Simulation summary

| crystal | symmetry | case | method | remark | theoretical band gap E_g [eV] | observed |
|---|---|---|---|---|---|---|
| CoRuIrMgC | Pmmm, orthorhombic | - | PBEsol+SOC | - | 0.00 | - |
| MgSr3Ba4Ge4 | Pm, monoclinic | - | hybrid DFT (HSE06) | - | 0.48 | - |
| ilmenite-type MgGeO3 | R-3 | -0.5% uniaxial strain along [1-100] | hybrid DFT (HSE06) | - | 6.03 | unstrained MgGeO3 (Pbca): optical gap 5.68 eV (polycrystal, 295 K, diffuse reflectance) |
| cesium iodate (CsIO3) | R3m, rhombohedral | -2.4% (0001) biaxial strain | mBJ | - | 3.72 | unstrained CsIO3 (R3m): band gap 4.2 eV (powder) |
| SnZrCu4O6 | Cm, monoclinic | - | GW (G0W0@r²SCAN) | - | 0.62 | - |
| RuFeCoGa | F-43m | - | hybrid DFT (HSE06) | - | 0.00 | - |
| AuPd3Mg4 | R-3m, rhombohedral | - | hybrid DFT (HSE06) | - | 0.00 | - |
| Ni7PtCoFe3 | Pmmm, orthorhombic | ε_biax = +1% in the (001) plane, all other strains zero | hybrid DFT (HSE06) | - | 0.00 | - |
| HgCd5SSe5 | P3m1, trigonal | - | PBE0 | - | 1.84 | - |
| MoWSSe3 | Pm, monoclinic | - | DFT (LDA) | - | 0.80 | - |
| PbGeBr4 | C2/m, monoclinic | - | rVV10 | - | 2.01 | - |
| SnCaBaO4 | Cmc21, orthorhombic | at the lattice parameters of BaSrSnO4 | hybrid DFT (HSE06) | - | 4.05 | - |
| BiScO3 | Cc, monoclinic | +1.5% axial strain along [001] at fixed cross-section | DFT-PBEsol | - | 2.68 | - |
| Ru2Ni3 | Immm | - | PBEsol+DMFT | - | 0.00 | - |
| Al3InBN5 | R3m, rhombohedral | - | HSEsol | - | 2.29 | - |
| Ga7N5P2 | I-4m2 | - | vdW-DF2 | - | 0.00 | - |
| LuTlTe2 | P63/mmc, hexagonal | - | hybrid DFT (HSE06) | - | 0.88 | - |
| AuCaO2 | Cmmm, orthorhombic | at the lattice parameters of SrAuO2 | DFT (LDA) | - | 0.00 | - |
| Cd2PtPd2S8 | C2/m, monoclinic | - | rSCAN | - | 0.58 | - |
| C7H8N4S | P21, monoclinic | -3% (001) biaxial strain | RS-DDH | - | 4.82 | - |
| Ge2Sn2STe3 | P4/mmm, tetragonal | - | WC | - | 0.00 | - |
| AuAlB4 | P6/mmm, hexagonal | under 9 GPa | HSE12s | - | 0.00 | - |
| InGa6P4Sb3 | Cm | +1.5% uniaxial strain along [010], other dimensions held | PBEsol+D3(BJ) | doubtful: the gap is so narrow that the bands may be crossed or inverted | 0.06 | - |
| MgCd2SSe2 | Imm2 | - | B3PW91 | - | 2.45 | - |